DFT results

Formula	Symmetry	Case	experiment	Functional	Remark	Result
Al2 Ga1 In1 S6	R3	Sn on the Al site (site 1 of 2), 1 in 6	-	hybrid DFT (HSE06)	-	calculated width of the largest electronic gap close to EF 1.153 eV; calculated E_gap (HOMO-LUMO) 0.000 eV
Br1 F3 Pd1 Rb2	Amm2	neutral Rb vacancy, 28-atom cell	-	DD-r2SCANH	doubtful: a hybrid seldom loses a moment, so this one has probably kept a false state from its start	calculated width of the largest electronic gap close to EF 4.287 eV; calculated E_gap (HOMO-LUMO) 0.000 eV; net μ_spin per cell 0.000 μB; max. atomic spin moment ms 0.072 μB
As2 Ba1 O8 Ti1	P-3	Sn on the As site, 1 in 6	-	hybrid DFT (HSE06)	-	calculated width of the largest electronic gap close to EF 2.752 eV; calculated E_gap (HOMO-LUMO) 1.704 eV; net μ_spin per cell 1 μB; max. atomic spin moment ms 0.715 μB
zinc-blende indium phosphide	-	-	band gap = 1.35 eV (300 K)	evGW0@r2SCAN	-	calculated width of the largest electronic gap close to EF 1.169 eV; calculated E_gap (HOMO-LUMO) 1.169 eV
cuprite (copper(I) oxide)	-	As on the Cu site, 1 in 16	undoped Cu2O (Pn-3m): band gap = 2.1 eV (direct)	hybrid DFT (HSE06)	-	calculated width of the largest electronic gap close to EF 0.433 eV; calculated E_gap (HOMO-LUMO) 0.433 eV; net μ_spin per cell 1.998 μB; max. atomic spin moment ms 0.494 μB
Ag2 Ge1 S1 Se2	Cmc21	Si on the Ge site, 1 in 6	-	hybrid DFT (HSE06)	-	calculated width of the largest electronic gap close to EF 1.195 eV; calculated E_gap (HOMO-LUMO) 1.195 eV
Al3 Ga1 N4	Cc	-	Al0.75Ga0.25N (alloy, wurtzite, P63mc): band gap = 5.25 eV (film, 300 K, deep-UV photoluminescence)	hybrid DFT (HSE06)	-	calculated width of the largest electronic gap close to EF 4.489 eV; calculated E_gap (HOMO-LUMO) 4.489 eV
Cd1 Hg3 Te5 Zn1	Cm	neutral Te vacancy (site 2 of 5), 30-atom cell	-	hybrid DFT (HSE06)	-	calculated width of the largest electronic gap close to EF 0.725 eV; calculated E_gap (HOMO-LUMO) 0.725 eV